DFT results

formula  symmetry  case  theory  remark  result  expt.
CdCu4O5  I4/mmm, no. 139  -  MS0  -  density of states within about 0.2 eV of the Fermi energy 0.580 states/eV per atom  -
Ti5Mo  P-3m1, no. 164  using the V5Mo cell parameters  r2SCAN meta-GGA  -  density of states within about 0.2 eV of the Fermi energy 1.464 states/eV per atom; elastic stiffness c11 199.0 GPa; elastic stiffness c12 299.8 GPa; elastic stiffness c13 221.5 GPa; elastic stiffness c33 289.4 GPa; elastic stiffness c44 24.34 GPa  -
FePt3  P4/mmm  -  DFT-LDA  not the ground state  density of states within about 0.2 eV of the Fermi energy 1.115 states/eV per atom; average band velocity magnitude at E_F 3.969 10⁵ m/s; spin polarization around the Fermi energy 10.80 %; maximum atom-resolved spin moment 2.867 μ_B  FePt3 (phase not stated): ordered moment = 3.3 μB (for Fe)
CsCl-type FeRh  -  -  vdW-DF-cx  -  density of states within about 0.2 eV of the Fermi energy 1.086 states/eV per atom; average band velocity magnitude at E_F 2.989 10⁵ m/s; spin polarization around the Fermi energy -80.80 %; Voigt–Reuss–Hill shear modulus 78.37 GPa; Young's modulus (Voigt–Reuss–Hill average) 208.5 GPa; elastic stiffness c11 267.6 GPa  Young's modulus = 170 GPa (measured Young's modulus)
CaZn2Bi2  P-3m1, no. 164  -  BEEF-vdW  -  density of states within about 0.2 eV of the Fermi energy 0.087 states/eV per atom  -
Ba2Pt  R-3m, no. 166  -  HSE06 hybrid DFT  -  density of states within about 0.2 eV of the Fermi energy 0.389 states/eV per atom; average band velocity magnitude at E_F 4.956 10⁵ m/s  -
Ag5Zn4  I4/mmm, no. 139  -  GGA-PBEsol  -  density of states within about 0.2 eV of the Fermi energy 0.259 states/eV per atom  -
Zr3PO  R-3, no. 148  -  revTPSS  -  density of states within about 0.2 eV of the Fermi energy 0.416 states/eV per atom  -
Zr2MoC2  P-6m2, no. 187  -  BEEF-vdW  -  density of states within about 0.2 eV of the Fermi energy 0.392 states/eV per atom  -
ScBiS2  C2/c, no. 15  -  OFR2  -  density of states within about 0.2 eV of the Fermi energy 0.128 states/eV per atom  -
Mg3Pt3Zn2  Immm, no. 71  biaxially strained by +1.5% in the (001) plane, cell otherwise fixed  TASK  -  density of states within about 0.2 eV of the Fermi energy 0.228 states/eV per atom  -
W2NiPt  Pmm2  at 2 GPa  r2SCAN meta-GGA  -  density of states within about 0.2 eV of the Fermi energy 0.646 states/eV per atom; average band velocity magnitude at E_F 3.857 10⁵ m/s  -
KReBr6  R-3  -3% biaxial strain in the (0001) plane  OFR2  -  density of states within about 0.2 eV of the Fermi energy 0.604 states/eV per atom; spin polarization around the Fermi energy 100 %; maximum atom-resolved spin moment 1.644 μ_B  -
ordered Zr1.5Ti0.5NbGe2  Amm2, no. 38  -  r2SCAN+rVV10  -  density of states within about 0.2 eV of the Fermi energy 0.436 states/eV per atom  -
In5N2Sb3  Imm2  -  r2SCAN meta-GGA  -  density of states within about 0.2 eV of the Fermi energy 0.235 states/eV per atom  -
Sr2Pd4As3Pb  P-4m2, no. 115  -  r2SCAN meta-GGA  -  density of states within about 0.2 eV of the Fermi energy 0.544 states/eV per atom  -
Mo2RhNi5  Amm2  -  r2SCAN meta-GGA  -  density of states within about 0.2 eV of the Fermi energy 0.738 states/eV per atom  -
Ti2CrSi6  C222, no. 21  using the V2CrSi6 cell parameters  GGA-PBEsol  -  density of states within about 0.2 eV of the Fermi energy 0.337 states/eV per atom  -
V4AuAlC2  P-6m2  -  OFR2  -  density of states within about 0.2 eV of the Fermi energy 0.512 states/eV per atom  -
Mg4Pt3In  P4/mmm, no. 123  -  DFT-LDA  -  density of states within about 0.2 eV of the Fermi energy 0.318 states/eV per atom  -
TaMn2In  P4/mmm, no. 123  -  PBEsol+SOC  -  density of states within about 0.2 eV of the Fermi energy 0.942 states/eV per atom; maximum atom-resolved spin moment 1.641 μ_B; largest magnitude of the atomic orbital moment μ_L 0.035 μ_B  -
RhPd  I4_1/amd, no. 141  uniaxial ε_[001] = +3%, ε_⊥ = 0  TM  -  density of states within about 0.2 eV of the Fermi energy 1.790 states/eV per atom; average band velocity magnitude at E_F 2.901 10⁵ m/s; strain energy E_s 12.63 meV atom⁻¹; uniaxial stress (+ tensile, − compressive) 9.427 GPa  -
Au3NiIn2  P3m1, no. 156  -  HSE06 hybrid DFT  -  density of states within about 0.2 eV of the Fermi energy 0.327 states/eV per atom  -
TiRu3  Imm2, no. 44  -  TPSS  -  density of states within about 0.2 eV of the Fermi energy 0.973 states/eV per atom; average band velocity magnitude at E_F 3.669 10⁵ m/s  -